First-principles data

PET-OMat-S (machine-learned potential) gives CdZn₂S₃ (P6₃mc, #186) a volume of 22 Å³ per atom.
SevenNet-0 (machine-learned potential) predicts that cubic perovskite BaFeO₃ has a volume of 13 Å³ per atom. Experiment gives BaFeO3 (R3m) a volume of 13.08 Å³/atom (293 K, diffraction).
MACE-MPA-0 (machine-learned potential) gives Co₂ZnAs (Fm3̄m, #225) a volume of 12 Å³ per atom.
PBE+D3(BJ) predicts that SnZnO2 (P21/m) has a volume of 15 Å³ per atom.
PET-OMat-S (machine-learned potential) predicts that FeNi2TeO6 (R3) (-2% biaxial strain in the (0001) plane) (remark: not the ground state) has a volume of 11 Å³ per atom.
PBEsol predicts that NbTiAlC (P6₃mc, #186) has a volume of 14 Å³ per atom.
PBEsol gives hexagonal close-packed lanthanum a volume of 35 Å³ per atom. In the lab, La (Fm-3m) shows a volume of 37.13 Å³/atom (diffraction).
PBEsol predicts that Cs3GaO3 (C2/m) has a volume of 23 Å³ per atom.
CHGNet 0.3.0 (machine-learned potential) gives Li2MnF5 (C2/c) (remark: not the ground state) a volume of 11 Å³ per atom. Experiment gives it a volume of 10.62 Å³/atom (diffraction).
SevenNet-l3i5 (machine-learned potential) gives AgTlS₂ (I4̄m2, #119) (remark: doubtful: it relaxed to a cell whose proportions differ from the given one's by over 8%) a volume of 23 Å³ per atom.
PBE+D3(BJ) predicts that SnPtS₂Se₂ (Pm, #6) has a volume of 21 Å³ per atom.
r2SCAN+D3(BJ) gives Mg₂CdSn₅O₈ (Pm, #6) a volume of 17 Å³ per atom.